Calculated properties

According to HSE06@PBE, the (100) surface of Cd3SeS2 in Imm2 (4.2-Å-thick slab) has an ionisation energy of 6.52 eV.
According to LAK, NaMgAs (sodium magnesium arsenide) in P4/nmm has a calculated minimum direct energy gap of 2.049 eV.
At the hybrid DFT (HSE06) level, the (11-20) surface of ordered GaAs0.5Sb0.5 in P3m1 (10.6-Å-thick slab) shows an ionisation energy of 5.14 eV.
In the lab, ZrSiO4 (I41/amd) shows a volume of 10.88 Å³/atom (diffraction). At the MACE-MPA-0+D3(BJ) (machine-learned potential) level, zirconium orthosilicate in I4_1/amd shows a volume per atom of 11.2 Å³/atom.
According to SevenNet-l3i5+D3(BJ) (machine-learned potential), Te4Se5 in P1 has a volume per atom of 28.4 Å³/atom.
According to DFT (LDA), the (10-10) surface of intermetallic BaTl2 in P6_3/mmc (13.6-Å-thick slab) has a calculated E_gap of 0.00 eV.
At the DFT (PBEsol) level, Zn3SSeTe in P3m1 (remark: doubtful: the gap is so narrow that the bands may be inverted) shows an effective mass of electrons of 0.08 mₑ.
At the PET-OMat-S (machine-learned potential) level, the (11-20) surface of ordered Cd0.5Zn0.5Se in R3m (6.2-Å-thick slab) shows a surface energy σ of 0.28 J m⁻².
In experiments on bulk Sb2Se3 (orthorhombic, Pnma), the smallest direct gap is 1.17 eV (298 K). According to HSEsol, an atomically thin sheet of antimony(III) selenide in Pnma (1L) has a calculated minimum direct energy gap of 1.339 eV.
At the DFT (PBEsol) level, neutral V(O) (site 2 of 4) in Mg5ZnO6 (magnesium zinc oxide) in Cmmm (24-atom host supercell) shows a mean outward displacement of first-shell atoms from the defect site of 0.012 Å and a maximum host-atom displacement of 0.017 Å.
At the DFT (PBEsol) level, the (010) surface of GeSi2N4 in P2_1/m (5.9-Å-thick slab) shows a mean NN distance of 1.692 Å, a height difference between the highest and lowest nuclei in the film of 4.954 Å and a smallest interatomic separation of 1.614 Å.
Experiment gives Te (A8, P3121) a work function of 4.76 eV (photoelectric). According to DFT (LDA), the (0001) surface of trigonal tellurium in P3_121 (4.0-Å-thick slab) has a work function Φ of 4.28 eV.
According to BLYP+D3, In2SeS in R3m has a shear modulus (VRH average) of 16.11 GPa, a Hill Young's modulus EH of 41.62 GPa, an elastic stiffness constant C11 of 63.44 GPa, an elastic stiffness constant C12 of 22.53 GPa, an elastic stiffness constant C13 of 19.15 GPa and an elastic stiffness constant C33 of 52.65 GPa.
At the DFT (LDA) level, ordered Ta0.5Nb0.5Al3 in C2/m (remark: doubtful: it includes the strain energy of another functional's geometry) shows a heat of formation of -0.38 eV/atom.
At the DFT (PBEsol) level, a slab model of the (10-10) surface of gallium antimonide (film thickness ~11 Å) shows a calculated E_gap of 0.37 eV.
As measured, SiO2 (P3221) has a band gap of 9.0 eV (quartz, approximate). At the r2SCAN0 level, alpha-quartz silicon dioxide shows a calculated E_gap of 8.80 eV.
At the DFT (PBE) level, ordered Al0.5In0.5N in Cm shows a mass density of 5.398 g cm⁻³, a mean NN distance of 1.970 Å, a unit-cell edge length a of 5.807 Å, a b-axis length of 10.02 Å, a unit-cell edge length c of 5.387 Å and a lattice angle β of the conventional cell of 90.00 degrees.
Measurements on Zr3N4 (I-43d) find a volume of 10.94 Å³/atom (diffraction). At the DFT (PBEsol) level, spinel zirconium(IV) nitride shows a volume per atom of 13.4 Å³/atom.
According to DFT (r2SCAN), the (010) surface of InGaAl2P4 (indium gallium aluminum phosphide) in Cm (9.8-Å-thick slab) has an ionisation energy of 5.76 eV.
According to DFT (PBE), a sheet of SnGeH (with F for the outermost H) has a mean NN distance of 2.101 Å, a thickness between the outermost atoms of 9.168 Å and a substituent–host nearest-neighbor distance in the film of 1.785 Å.
According to RPBE, the (100) surface of ZrCuSi2 (zirconium copper silicide) in P4/nmm (3.7-Å-thick slab) (remark: doubtful: it includes the strain energy of another functional's geometry) has a surface energy σ of 1.52 J m⁻².
At the DFT (PBE) level, Sn4Ge3 (tin germanide) in C2/m shows a smallest interatomic separation of 2.861 Å.
According to DFT (PBEsol), the (110) surface of Cr2In in I4/mmm (8.5 Å film) has a surface energy σ of 1.61 J m⁻².
At the WC level, the (010) surface of LiCoF4 (lithium cobalt fluoride) in P2_1/c (9.6-Å-thick slab) (remark: not the ground state) shows an electron affinity of 7.54 eV.
According to r2SCAN+rVV10, YSc2AlO6 in R3 has an effective mass of electrons of 1.70 mₑ.
At the DFT (PBEsol) level, Bi substituting for Mg in perovskite KMgF3 in Pm-3m (25% Bi) (remark: doubtful) shows a largest local magnetic moment (spin contribution) of 0.135 μB.
At the PBEsol+D3(BJ) level, a sheet of Mg2CaCl6 in C2/m (1 layer) shows an electron affinity of 2.92 eV.
At the DFT (PBE) level, a neutral Si vacancy (site 1 of 2) in TaSiC2 in P3m1 (32-atom cell) shows a mean density of states in a window of roughly ±0.4 eV centred on EF of 0.364 states/eV per atom.
At the DFT (PBEsol) level, the (010) surface of Ga2InP2As in Cm (8.0-Å-thick slab) shows a surface energy σ of 0.71 J m⁻².
According to DFT (PBEsol), intermetallic Li3LaAg4 in Im-3m (remark: doubtful: the cell and its end members may not have kept one structure) has an excess enthalpy over a mechanical mixture of Pm-3m LiAg and Pm-3m LaAg of 158.9 meV atom⁻¹.
According to DFT (LDA), an atomically thin sheet of ordered Sn0.5Ge0.5Se2 in P2/m (4 layers thick) has a mean density of states in a window of roughly ±0.2 eV centred on EF of 0.145 states/eV per atom.
According to DFT (PBE), intermetallic Fe2Ni2AuCu in Pm has a unit-cell edge length a of 4.467 Å, a b-axis length of 2.659 Å, a unit-cell edge length c of 6.427 Å and a lattice angle β of the conventional cell of 91.14 degrees.